Computed values

Crystal & Symmetry & System & Functional & Remark & Result & observed \\
\hline
rhombohedral CoAgSi4 (cobalt silver silicide) & No. 166 & - & DFT (PBEsol) & - & mean density of states in a window of roughly ±0.2 eV centred on EF 0.459 states/eV per atom & - \\
monoclinic Ta3Nb3C5N & No. 5 & - & BLYP & - & mean density of states in a window of roughly ±0.4 eV centred on EF 0.506 states/eV per atom & - \\
monoclinic LiCu3Al4O8 (lithium copper aluminum oxide) & No. 5 & Ge substitutional on Al (Ge_{Al}) (site 1 of 3), 1 in 8 & PBE+D3 & doubtful: it includes the strain energy of another functional's geometry & ΔE_sub 5.28 eV & - \\
hexagonal MoN (molybdenum nitride) & No. 194 & neutral vacancy on the Mo sublattice (V_{Mo}) (site 1 of 2), 32-atom cell, N-rich & DFT (LDA) & doubtful: it includes the strain energy of another functional's geometry & defect formation enthalpy ΔHf 0.37 eV & - \\
rhombohedral Zr3NbC4 (zirconium niobium carbide) & No. 166 & neutral vacancy on the C sublattice (V_{C}) (next to 3 Nb and 3 Zr), 32-atom cell & DFT (PBE) & - & mean density of states in a window of roughly ±0.4 eV centred on EF 0.263 states/eV per atom & - \\
ferroelectric LiTaO3 & No. 161 & - & MACE-MPA-0 (machine-learned potential) & - & shear modulus (VRH average) 83.36 GPa; polycrystalline Young's modulus (Hill) 202.3 GPa; elastic stiffness coefficient c11 217.6 GPa; elastic stiffness coefficient c12 48.07 GPa; elastic stiffness coefficient c13 73.44 GPa; elastic stiffness coefficient c33 239.8 GPa & shear modulus = 92.02 GPa (trigonal, 298 K, Hill average of single-crystal elastic constants), Young's modulus = 200 GPa (approximate value), C11 = 229.8 GPa (single crystal, 298 K, constant electric field), C12 = 47 GPa (single crystal, 298 K, constant field), C13 = 80 GPa (single crystal, 298 K, constant field), C33 = 276 GPa (298 K) \\
Ni & Fm-3m & (001) surface, 3.5 Å film & DFT (LDA) & - & mean density of states in a window of roughly ±0.2 eV centred on EF 1.753 states/eV per atom; spin polarisation of the electronic states near the Fermi level -80.05 %; highest spin magnetic moment among all atomic sites 0.718 μ_B & - \\
tetragonal Li2FeTe2 (lithium iron telluride) & No. 115 & - & DFT (PBE) & not the ground state & a-axis lattice constant 4.402 Å; unit-cell edge length c 6.658 Å & - \\
rhombohedral BiSbSe2Te & No. 160 & 2D sheet, 3 layers & r2SCAN+D3(BJ) & - & cleavage energy 0.33 J m⁻² & - \\
wurtzite BP & P63mc & (11-20) surface, 8.0 Å film & DFT (PBEsol) & - & VBM depth below vacuum 5.66 eV & - \\
B2 PtAl & Pm-3m & (110) surface, 17.3 Å film & DFT (PBEsol) & - & surface energy 1.18 J m⁻² & - \\
Li2MnCoAs2 & P-4m2 & - & PET-OMat-S (machine-learned potential) & - & elastic stiffness coefficient c44 25.68 GPa; ν_VRH 0.264; longitudinal sound speed in the polycrystalline material 4.540 km/s; shear sound speed (polycrystalline) 2.572 km/s; θD^el 347.0 K & - \\
tetragonal In & No. 139 & (001) facet, 4.3 Å film & DFT (PBEsol) & - & workfunction 3.93 eV & In (I4/mmm): work function = 4.12 eV \\
AgNO2 & Imm2 & Hg substituting for Ag, 1 in 8 & rev-vdW-DF2 & - & computed widest gap in the density of states around EF 0.784 eV; computed energy of the lowest unoccupied state relative to the highest occupied state 0.000 eV & - \\
orthorhombic K2Au2GeSe4 & No. 70 & - & DFT (r2SCAN) & - & computed bandgap 1.59 eV & - \\
trigonal Te & No. 152 & - & PET-OMat-S (machine-learned potential) & - & atomic volume 35.2 Å³ per atom & volume = 34.00 Å³/atom (diffraction) \\
2H-GaAs & - & (10-10) facet, 6.9 Å film & DFT (PBEsol) & - & computed bandgap 1.07 eV & bulk GaAs (F-43m): band gap = 1.35 eV (direct) \\
Sn2SiGe3N8 & Pm & - & DFT (PBEsol) & doubtful & E_f -0.15 eV per atom & - \\
tetragonal CuO (copper oxide) & No. 131 & (101) facet, 10.1 Å film & vdW-DF2 & - & workfunction 5.77 eV & CuO (C2/c): work function = 5.34 eV (photoemission) \\
triclinic In5AlAs6 (indium aluminum arsenide) & No. 1 & Ge substitutional on As (Ge_{As}) (site 4 of 6), 1 in 12 & r2SCAN+SOC & doubtful: it includes the strain energy of another functional's geometry & ΔE_sub 1.53 eV & - \\
fcc Ti & - & neutral B interstitial defect (B_{i}), 27-atom cell, from the pure elements & DFT (LDA) & doubtful: it includes the strain energy of another functional's geometry & defect formation enthalpy ΔHf -0.74 eV & - \\
SiO2 & P-1 & neutral Si vacancy (site 1 of 2), 36-atom cell, O-rich & DFT (PBEsol) & - & defect formation enthalpy ΔHf 7.49 eV & - \\
rhombohedral GeSb2SeTe3 & No. 160 & neutral Te on the Sb site (Te_{Sb}) (site 2 of 2), 28-atom cell & DFT (PBE) & - & mean density of states in a window of roughly ±0.4 eV centred on EF 0.383 states/eV per atom & - \\
trigonal TiMoC (titanium molybdenum carbide) & No. 156 & - & DFT (r2SCAN) & - & mean density of states in a window of roughly ±0.4 eV centred on EF 0.513 states/eV per atom & - \\
cubic intermetallic CoCuAl & No. 216 & - & DFT (PBE) & - & net magnetization 0.21 μ_B/atom & - \\
orthorhombic GaAlP2 (gallium aluminum phosphide) & No. 26 & (010) facet, 6.7 Å film & DFT (PBE) & - & mean nearest-neighbor separation 2.317 Å; film thickness (nucleus to nucleus) 4.896 Å; smallest interatomic separation 2.272 Å & - \\
Pt2GeSi & Pm & Au substituting for Pt (site 2 of 8), 1 in 16 & DFT (r2SCAN) & doubtful: it includes the strain energy of another functional's geometry & ΔE_sub 1.72 eV & - \\
rhombohedral GeBi2Te4 & No. 166 & 2D sheet, 2 layers & DFT (r2SCAN) & - & electron affinity 4.25 eV & - \\
trigonal Na3TaSb2O9 & No. 164 & - & SevenNet-l3i5 (machine-learned potential) & - & atomic volume 12.5 Å³ per atom & - \\
intermetallic SrHg & - & (110) slab, about 8 Å thick, with Ba for the outermost Sr & DFT (PBE) & - & mean density of states in a window of roughly ±0.2 eV centred on EF 1.051 states/eV per atom & - \\
sinoite (Si2N2O) & - & neutral vacancy on the Si sublattice (V_{Si}), 30-atom cell, from the pure elements & SevenNet-0+D3(BJ) (machine-learned potential) & - & defect formation enthalpy ΔHf 12.84 eV & - \\
alpha-Ta5Si3 & I4/mcm & - & DFT (LDA) & - & mean density of states in a window of roughly ±0.4 eV centred on EF 0.378 states/eV per atom & - \\